Calculated properties

PBEsol run on Ta3NbFe4Co4Ga4 (#215), under 6 GPa pressure finished: mean atomic volume = 12 Å³/atom
HSE06 run on Mg4PdAg2 (#166) finished: mean atomic volume = 19 Å³/atom
PBEsol run on ZrVO4 (#13), ferromagnetic order finished: mean atomic volume = 10 Å³/atom
r2SCAN+D3(BJ) run on NbTi3Se6Te2 (#156) finished: mean atomic volume = 24 Å³/atom
rigid-ion Morse (force field) run on BaMg2O3 (#71) finished: mean atomic volume = 13 Å³/atom
PBEsol run on UAu2B2C (#139) finished: mean atomic volume = 13 Å³/atom
vdW-DF run on HfNb2WC3 (#160), under 3 GPa pressure finished: mean atomic volume = 13 Å³/atom
r²SCAN run on ZrGeO4 (I41/a) finished: mean atomic volume = 11 Å³/atom; vs measured: volume 10.41 Å³/atom (diffraction)
CHGNet 0.3.0 (machine-learned potential) run on PbMoF6 (#149), under uniaxial strain of +3% in the [0001] direction finished: mean atomic volume = 18 Å³/atom
HSE06 run on stannite Ag2ZnSiSe4 (I-42m), -0.5% biaxial strain in the (001) plane finished: mean atomic volume = 24 Å³/atom
rVV10 run on C6N6O3 (#4), +0.75% (001) biaxial strain finished: mean atomic volume = 13 Å³/atom
GAM run on RaIrPtO6 (P-31c) (remark: doubtful) finished: mean atomic volume = 16 Å³/atom
PBEsol+D3 run on CaF2 (P63/mmc), at 4 GPa finished: mean atomic volume = 11 Å³/atom; vs measured: CaF2 (Fm-3m) at ambient pressure: volume 13.59 Å³/atom (diffraction)
rVV10 run on AuGaSeTe (#160) finished: mean atomic volume = 27 Å³/atom
MACE-MPA-0 (machine-learned potential) run on TlAsP2Se6 (#4) finished: mean atomic volume = 30 Å³/atom
r²SCAN run on Cu2CdSiSe2Te2 (#42) finished: mean atomic volume = 25 Å³/atom